Simulation summary

| Crystal | Symmetry | System | expt. | Functional | Cell volume per atom [Å³/atom] |
|---|---|---|---|---|---|
| Mg$_{8}$Cu$_{2}$AgIn$_{3}$ | P4/mmm, tetragonal | - | - | DFT-r2SCAN | 19.9 |
| LaSmTa$_{2}$O$_{8}$ | P2, monoclinic | - | - | DFT-r2SCAN | 13.3 |
| Fe$_{4}$Ni$_{5}$ | I4/mmm, tetragonal | - | - | DFT-r2SCAN | 11.2 |
| Ti$_{3}$RuO$_{8}$ | P2/m, monoclinic | - | - | r2SCAN+U | 10.5 |
| NdHf$_{3}$S$_{6}$ | C2/m, monoclinic | - | - | r2SCAN+rVV10 | 22.2 |
| Mg$_{2}$InO(OH)$_{3}$ | P2$_{1}$/m, monoclinic | - | - | HSEsol | 9.8 |
| CdAlAsTe | R3m, rhombohedral | - | - | DFT-HSE06 | 28.3 |
| ReW5TaS22 | P1 | - | - | HSE06+D3 | 20.6 |
| TlAgPa$_{2}$N$_{4}$ | P$\bar{3}$m1, trigonal | - | - | DFT-r2SCAN | 17.8 |
| Pb2ZnMoO6 | Imm2 | - | - | r2SCAN+U | 14.1 |
| Mg$_{3}$As$_{2}$Te$_{2}$Se$_{4}$ | R$\bar{3}$m, rhombohedral | - | - | r2SCAN+rVV10 | 23.4 |
| Rb4Ba3Bi(CO3)4SeF3 | Pmm2 | - | - | rev-vdW-DF2 | 19.4 |
| CaTeO$_{4}$ | Pbcn, orthorhombic | - | CaTeO4 (Pna21): volume = 16.87 Å³/atom (293 K, diffraction) | DFT-r2SCAN | 13.8 |
| Mg3TeO6 | R-3 | no spin | - | DFT-r2SCAN | 11.0 |
| Ag$_{6}$Cd$_{3}$Sb$_{4}$Se$_{9}$S$_{3}$ | P1, triclinic | - | - | DFT-r2SCAN | 27.4 |
| Cd$_{3}$Ga$_{2}$As$_{2}$Se$_{2}$S | Cm, monoclinic | - | - | DFT-r2SCAN | 25.4 |
| ZrTi$_{2}$Nb$_{2}$In | P4mm, tetragonal | - | - | DFT-r2SCAN | 19.3 |
| V$_{3}$WRe | I4mm, tetragonal | - | - | DFT-r2SCAN | 13.9 |
| WMo3O6 | R3 | - | - | r2SCAN+U | 12.0 |
| Ge5Te4I | R-3m | - | - | r2SCAN+rVV10 | 27.0 |
| KSn$_{2}$N$_{2}$ | R$\bar{3}$m, rhombohedral | - | - | r2SCAN+rVV10 | 17.1 |
| Sc$_{4}$Rh$_{3}$Sb$_{3}$ | I$\bar{4}$3d, cubic | - | - | DFT-r2SCAN | 19.9 |
| NaSrTa$_{2}$O$_{6}$ | R$\bar{3}$, rhombohedral | - | - | DFT-PBEsol | 12.5 |
| VBO$_{4}$ | I$\bar{4}$, tetragonal | - | - | r2SCAN+U | 13.9 |